Computed values

compound  space group  case  measured  functional  result
HgCoC2O6  No. 148  -  -  r²SCAN+U  Vzz at the O nucleus -11.8 ×10²¹ V/m²; electric field gradient asymmetry η at the oxygen nucleus 0.98; magnitude of the O quadrupole coupling constant 7.30 MHz; highest O NQR frequency 1.94 MHz
SnTiSe  No. 129  -  -  r2SCAN meta-GGA  DOS at the Fermi level 0.37 per eV per atom
Cs2(SH)Cl  P4/nmm  -  -  r²SCAN+rVV10  ΔE(VB1–VB2) 0.00 eV
Al3Cr  No. 12  -  -  r2SCAN meta-GGA  11 component of the elastic stiffness tensor in Voigt notation 175 GPa; 12 component of the elastic stiffness tensor in Voigt notation 62.9 GPa; 13 component of the elastic stiffness tensor in Voigt notation 46.4 GPa; 22 component of the elastic stiffness tensor in Voigt notation 158 GPa; 23 component of the elastic stiffness tensor in Voigt notation 58.5 GPa; 33 component of the elastic stiffness tensor in Voigt notation 203 GPa
Cu4MgGa2Al2O4(AsO4)4  P1  -  -  r²SCAN+U  O 2p PDOS at EF (states/eV/O atom) 0.090
Ga7Pt4Ca3  No. 12  -  -  r2SCAN meta-GGA  optical absorption per unit volume of a small spherical particle in water between 400 and 700 nm 20 μm²/μm³; optical absorption per unit volume of a small spherical particle in water between 700 and 1350 nm 4.0 μm²/μm³
LaMgIn  Imma  -  -  r2SCAN meta-GGA  R(450 nm) 55 %; R(550 nm) 63 %; R(633 nm) 65 %; R(650 nm) 65 %
Al8TiLa3  No. 160  -  -  r2SCAN meta-GGA  B0 74 GPa
ZrKCs2Cl6  No. 225  -  -  r²SCAN+rVV10  ΔE_hull 42 meV per atom; E_coh 3.91 eV per atom; density ρ 3.11 g/cm³
AlSe2  No. 12  -  -  r²SCAN+rVV10  average volume of aluminum atoms by Bader partitioning 6.2 Å³; average volume of selenium atoms by Bader partitioning 33.0 Å³
MnNi2SbO6  No. 1  -  -  r²SCAN+U shifted to the HSE06 gap  n(589 nm) at 58° from the a axis 2.14; refractive index (589 nm, 18° from c) 2.30; n(589 nm) at 36° from the a axis 2.34
Sr2YbCu2O4Cl2  I4/mmm  -  -  r2SCAN meta-GGA  cell volume per atom 15.4 A^3/atom
Cs3Ca2At2Cl5  I4/mmm  -  -  r²SCAN+SOC  SOC-induced valence-band spin splitting 0.00 meV; linear spin-splitting coefficient for holes 0.00 eV Å; spin splitting of the conduction band 0.00 meV; spin-splitting strength α in the conduction band 0.00 eV Å
NpMgLi2S4  No. 10  -  -  r²SCAN shifted to the HSE06 gap  long-wavelength refractive index 2.34; high-frequency dielectric constant ε∞ 5.48; index of refraction at 589 nm 2.49; Δn(λ → ∞) 0.144; double refraction for 589 nm light 0.182; photon energy at which the direct absorption coefficient reaches 1 μm⁻¹ 2.70 eV
Ag2IrY8  No. 12  Ir-193 Moessbauer spectrometry  -  r2SCAN meta-GGA  Ir Mössbauer isomer shift with respect to iridium metal 2.16 mm/s
Co3La8  No. 148  -  -  r2SCAN meta-GGA  ħω_p 1.77 eV; rms electron group velocity at EF 2.04 ×10⁵ m/s; ρ0 × λ 34.7 ×10⁻¹⁶ Ω m²; smallest principal plasma frequency 1.71 eV; plasma frequency along the direction where it is highest 1.89 eV; resistivity–mean free path product along the best axis 32.0 ×10⁻¹⁶ Ω m²
La2CoGaBi  P4/mmm  -  -  r²SCAN+rVV10  mean Bader charge on lanthanum atoms 1.27 e; mean Bader charge on cobalt atoms -0.97 e; mean Bader charge on gallium atoms -0.16 e; mean Bader charge on bismuth atoms -1.42 e
CeBa4S6  No. 167  -  -  r²SCAN+rVV10  density-of-states mass of conduction electrons 27 mₑ; CB effective density of states at 300 K 3.6e+21 per cm³; ΔE to next CB 0.00 eV; hole effective mass 3.3 mₑ; density-of-states mass md* for holes 4.0 mₑ; effective density of states in the valence band at 300 K 2e+20 per cm³
Zn2GeSe4  No. 82  -  -  r2SCAN meta-GGA  E_form -0.61 eV per atom
KBiTiO4  P21/c  -  -  r2SCAN meta-GGA  average volume of potassium atoms by Bader partitioning 18.6 Å³; average volume of bismuth atoms by Bader partitioning 18.5 Å³; average volume of titanium atoms by Bader partitioning 7.3 Å³; average volume of oxygen atoms by Bader partitioning 14.3 Å³
SnBaS2  No. 6  -  SnBaS2 (monoclinic, P21/c): Debye temperature 198 K (powder, calorimetric, heat capacity)  r²SCAN+rVV10  bulk-to-shear modulus ratio 1.84; vl 3.94 km/s; shear-wave speed cs 2.21 km/s; average sound speed v_avg 2.46 km/s; Debye temperature 242 K; minimum lattice contribution to the thermal conductivity 0.51 W m⁻¹ K⁻¹
CrCoY2O6  No. 14  -  -  r²SCAN+U shifted to the HSE06 gap  photon energy at which the direct absorption coefficient reaches 1 μm⁻¹ 3.53 eV; theoretical blueshift of the absorption onset from the bandgap 0.27 eV; photon energy at which the direct absorption coefficient reaches 10 μm⁻¹ 3.73 eV; direct absorption coefficient at 589 nm 0.00 per μm; maximum theoretical PV efficiency for a 0.5-micrometer-thick absorber (direct absorption only) 1.2 %
PaPuBr6  C2/m  -  -  r²SCAN+rVV10  Pa–Br nearest-neighbor distance 2.84 Å; Pu–Br nearest-neighbor distance 2.93 Å
In5Ir4Ni  No. 123  -  -  r2SCAN meta-GGA  CIE L* 73; a* 3; CIELAB b* 5; C* 6